First-principles data

HSE06+D3 run on γ-GaSe (R3m), at 1.5 GPa finished: calculated E_g = 1.75 eV [experiment: GaSe (R3m) at ambient pressure: band gap 2.0 eV]
HSEsol+SOC run on PbGeSi (P-3m1) finished: calculated E_g = 0.00 eV
DD-RSH-CAM run on Mo2PbCaO8 (I-4) finished: calculated E_g = 5.04 eV
DFT (LDA) run on lanthanum(III) bromide (R-3) finished: calculated E_g = 3.80 eV [experiment: LaBr3 (P63/m): band gap 5.3 eV]
PBEsol0 run on Ag2MgSiSSe3 (Cm) finished: calculated E_g = 2.47 eV
DFT-PBEsol run on NiCoSi2 (Pmc21), ε_biax = +1% in the (001) plane finished: calculated E_g = 0.00 eV
vdW-DF2 run on PtPdTi10 (C2/m) finished: calculated E_g = 0.00 eV
DFT-HSE06 run on Be4CsAs3 (P4/mmm), +3% uniaxial deformation along [001] finished: calculated E_g = 1.05 eV
DFT (LDA) run on Sn2In6Ba (P4/mmm) finished: calculated E_g = 0.00 eV
HSEsol run on Sc6Sn3Te11Se (Cm) finished: calculated E_g = 0.76 eV
vdW-DF-cx run on HgIr7 (Fm-3m) finished: calculated E_g = 0.00 eV
r2SCAN+D3(BJ) run on MoSeTe (P-1) finished: calculated E_g = 0.00 eV
AM05 run on Ni7Nb (Fm-3m) finished: calculated E_g = 0.00 eV
DFT (LDA) run on Al4Rh5Ti3 (Pmm2) finished: calculated E_g = 0.00 eV
DFT-PBEsol run on Al6ScCa (P4/mmm), ε_biax = +1.5% in the (001) plane finished: calculated E_g = 0.00 eV
DFT-PBEsol run on ordered FrZn0.5Cd0.5As (P-6m2), under biaxial strain of +1.5% in the (0001) plane, other dimensions fixed finished: calculated E_g = 0.00 eV